First-principles data

## CsRbK2ZnAs2 in R3m
MACE-MPA-0 (machine-learned potential) results
lowest zone-center optical phonon frequency (negative if imaginary): 28.10 cm^-1

## ordered Si0.5Ge0.5 in No. 69
MS2 results
average volume per atom: 22.6 Å3/atom

## ordered In0.25Ga0.5Al0.25P in No. 82
DFT-HSE06 results
D_calc: 3.887 g/cm³
average nearest-neighbor distance: 2.390 Å
lattice constant a: 5.579 Å
length of lattice vector c: 11.12 Å
⟨d_NN⟩ (P site, 4-fold coordination): 2.415 Å

## Ta2CrMn2Co in No. 12
DFT-r2SCAN results
formation enthalpy: 0.01 eV/atom

## ordered Cd0.25Hg0.25Zn0.5Te in No. 8
DFT-HSE06 results
average nearest-neighbor distance around Te (CN = 4): 2.754 Å

## NaAcSbH in No. 187, under uniaxial strain of +2% in the [0001] direction, other dimensions fixed
DFT-HSE06 results
computed band-gap energy: 1.42 eV

## VPt3 in No. 221, under uniaxial strain of +2% in the [111] direction, other dimensions fixed
DFT-HSE06 results
mean density of states in a window of roughly ±0.2 eV centred on E_F: 0.466 states/eV per atom
near-E_F spin polarization: 49.98 %
maximum local spin moment: 1.950 μ_B
strain energy E_s: 7.471 meV/atom
tension-positive uniaxial stress: 7.941 GPa
observed: unstrained VPt3 (phase not stated): ordered moment = 1 μB (for V, 1.7 K, atomically ordered)

## Ru5Al in No. 189
DFT-r2SCAN results
ρ_0λ along c: 8.522 10⁻¹⁶ Ω m²

## ZnHfO3 in No. 161
HSE06+BSE results
n at 589 nm including e–h interaction: 2.094

## Ra2ZnWO6 in No. 225
DFT-HSE06 results
formation enthalpy: -2.39 eV/atom

## BaNb2O6 in No. 12, uniaxial strain ε = -2.4% along [001]
DFT-HSE06 results
computed band-gap energy: 5.00 eV
observed: unstrained BaNb2O6 (C2221): band gap = 3.77 eV (powder, diffuse reflectance)

## infinite-layer SrCuO2
HSE12s results
computed band-gap energy: 0.00 eV
observed: SrCuO2 (phase not stated): optical gap = 1.8 eV (charge-transfer gap)

## CoSnSi in F-43m
MACE-MPA-0 (machine-learned potential) results
average volume per atom: 16.2 Å3/atom

## Sc2Pd2AgAu in No. 38
r2SCAN+SOC results
average volume per atom: 17.5 Å3/atom

## PbB2S3F2 in P31m
HSE06+BSE results
binding energy of the first direct exciton: 0.539 eV
lowest bright exciton energy: 4.103 eV
n at 589 nm including e–h interaction: 2.471

## WNi3Ga2 in No. 123
DFT-PBEsol results
mean density of states in a window of roughly ±0.2 eV centred on E_F: 0.607 states/eV per atom
Voigt–Reuss–Hill shear modulus: 74.78 GPa
aggregate Young's modulus Y (VRH): 200.4 GPa
elastic stiffness coefficient c11: 307.1 GPa
elastic stiffness coefficient c12: 147.2 GPa
elastic stiffness coefficient c13: 188.9 GPa

## PtGe2 in No. 225
MACE-MPA-0 (machine-learned potential) results
longitudinal sound speed in the polycrystalline material: 3.957 km/s
transverse elastic wave velocity in the polycrystal: 1.701 km/s
Θ_D (elastic): 215.8 K

## CsAgF6 in R-3m, at 1.5 GPa
DFT-HSE06 results
computed E_g (direct): 3.610 eV

## SrPbCu2O2Te2 in No. 156
rVV10 results
elastic stiffness coefficient c33: 66.53 GPa
elastic stiffness coefficient c44: 16.11 GPa
Poisson's ratio (Voigt–Reuss–Hill average): 0.407
longitudinal sound speed in the polycrystalline material: 3.239 km/s
transverse elastic wave velocity in the polycrystal: 1.282 km/s
Θ_D (elastic): 151.9 K

## SrGa2Te4 in I422
DFT-r2SCAN results
average volume per atom: 33.5 Å3/atom
observed: SrGa2Te4 (Cccm): volume = 32.54 Å³/atom (diffraction)

## Ba2AsCl in No. 166, same cell size and shape as Ba2PCl
DFT (LDA) results
remark: doubtful
low-frequency dielectric constant: 17.7

## Zr2AuZn in No. 47
AM05 results
formation enthalpy: -0.39 eV/atom

## LaYRuPd in No. 216
SCAN results
average volume per atom: 21.7 Å3/atom

## ScBi2InO6 in R3
MACE-MPA-0 (machine-learned potential) results
K_0: 84 GPa